Crystal & Space group & System & Theory & Remark & Result & experiment \\
\hline
MoMg$_3$N$_4$ & Pmn2$_1$, No. 31 & - & HSE06 hybrid DFT & - & net magnetic moment μ 0.00 Bohr magnetons per atom & - \\
ordered CuIn$_{0.5}$Al$_{0.5}$Te$_2$(100) slab & I-4, No. 82 & - & r2SCAN+rVV10 & - & surface formation energy 0.74 J/m2 & - \\
Pt$_3$Li$_2$B(221) slab & P4$_3$32, No. 212 & - & r2SCAN meta-GGA & - & surface formation energy 1.44 J/m2 & - \\
orthorhombic Zn$_2$BaAs$_2$ & - & H interstitial & the study of a defect (r2SCAN, against HSE06's band edges) & - & defect formation enthalpy at mid-gap E$_F$ under the growth conditions most favourable to the defect 1.52 eV & - \\
CuTmAs$_2$(102) slab & P4/nmm, No. 129 & - & r2SCAN meta-GGA & - & adsorption energy E$_{ads}$ of O at the r2SCAN level -1.217 eV; r²SCAN adsorption energy of OOH 1.27 eV; r2SCAN adsorption energy of O relative to that of OOH -2.48 eV & - \\
WSrN$_3$ & P1, No. 1 & - & r2SCAN+rVV10 & - & atomic volume 14.2 Å^3/atom & - \\
CaN$_{2}$Nb(10$\bar{1}$4) slab & R$\bar{3}$m & - & r2SCAN meta-GGA & - & vacuum work function 2.13 eV & - \\
U$_3$LiO$_8$ & Amm2, No. 38 & - & r2SCAN meta-GGA & - & volumetric mass density 8.22 g/cc; formation energy ΔE$_{cp}$ relative to the most competing phases 0 meV per atom; cohesive energy of the solid 6.78 eV atom⁻¹ & - \\
SmKTe$_2$ & R-3m, No. 166 & - & HSE06 hybrid DFT & - & volumetric mass density 4.99 g/cc; formation energy ΔE$_{cp}$ relative to the most competing phases -141 meV per atom & - \\
Al$_8$Ta$_{12}$CN$_3$ & R32, No. 155 & spin-restricted & r2SCAN meta-GGA & - & E$_{form}$ -0.68 eV atom⁻¹ & - \\
NbTiBiO$_6$ & Pna2$_1$, No. 33 & - & r2SCAN+U & - & E$_{form}$ -2.69 eV atom⁻¹ & - \\
YLu$_7$Gd$_8$O$_{24}$ & P-1, No. 2 & - & r2SCAN meta-GGA & - & compression modulus 158 GPa & - \\
InCo$_2$Dy$_2$(010) slab & Cmmm, No. 65 & - & r2SCAN meta-GGA & - & vacuum work function 3.88 eV & - \\
Pd$_2$Rh$_7$La$_3$ & R-3m, No. 166 & - & r2SCAN meta-GGA & - & compression modulus 154 GPa & - \\
BiRbTe$_2$ & R-3m, No. 166 & - & r2SCAN meta-GGA & - & compression modulus 27 GPa & - \\
AlMg$_2$CuSe$_4$ & I-42m, No. 121 & neutral vacancy on the Se sublattice & r2SCAN meta-GGA & - & change in net magnetic moment per vacancy 0.00 μB & - \\
Sc3AsTe2 & C2/m & - & r2SCAN+rVV10 & - & calculated energy gap 0.00 eV & - \\
Al$_2$ZnPt$_5$ & Cmmm, No. 65 & - & r2SCAN+rVV10 & - & net magnetic moment μ 0.00 Bohr magnetons per atom & - \\
Nb$_4$C$_2$P(130) slab & Cmcm, No. 63 & slab: large & RPBE & - & O adsorption energy (RPBE) -1.936 eV & - \\
CsRbS & P4/nmm & - & r2SCAN+rVV10 & - & volumetric mass density 3.71 g/cc; formation energy ΔE$_{cp}$ relative to the most competing phases 32 meV per atom; cohesive energy of the solid 2.80 eV atom⁻¹ & - \\
MgLu$_2$S$_4$ thiospinel(310) slab & - & - & r2SCAN+rVV10 & - & surface formation energy 0.97 J/m2 & - \\
V$_5$Ca$_3$O$_{12}$ & Ia-3d, No. 230 & - & r2SCAN meta-GGA & - & atomic volume 11.9 Å^3/atom & - \\
defect chalcopyrite zinc indium telluride(102) slab & - & - & r2SCAN+rVV10 & - & surface formation energy 0.51 J/m2 & - \\
Ga$_{15}$ScAg$_{16}$Se$_{24}$S$_8$(011) slab & P1, No. 1 & - & r2SCAN meta-GGA & perhaps lowered by a distortion & surface formation energy 0.52 J/m2 & - \\
BaBeF4 & Pnma & - & HSE06 hybrid DFT & - & calculated lowest direct bandgap 10.07 eV & - \\
I$_{4}$NaY(1 0 0) slab & P2/m & - & r2SCAN meta-GGA & - & ionization potential 6.73 eV & - \\
Ti2Rh5Ga & Pbam & (041) surface & r2SCAN meta-GGA & - & surface formation energy 2.27 J/m2 & - \\
CaLaCu3 & Cmcm & - & r2SCAN meta-GGA & - & net magnetic moment μ 0.00 Bohr magnetons per atom & - \\
KInO & C2/m & - & optB86b-vdW & - & volumetric mass density 4.19 g/cc; formation energy ΔE$_{cp}$ relative to the most competing phases 17 meV per atom & - \\
corundum-type titanium sesquioxide & R-3c, No. 167 & - & r2SCAN+rVV10 & - & atomic volume 10.2 Å^3/atom & volume 10.53 Å³/atom (diffraction) \\
CsCl-type ZnGd(110) slab & - & - & r2SCAN meta-GGA & - & r2SCAN molecular adsorption energy of H$_2$O -0.79 eV & - \\
cubic potassium aluminate & - & - & r2SCAN+rVV10 & - & E$_{form}$ -2.76 eV atom⁻¹ & KAlO2 (Pbca): formation enthalpy -1141 kJ/mol (298 K) \\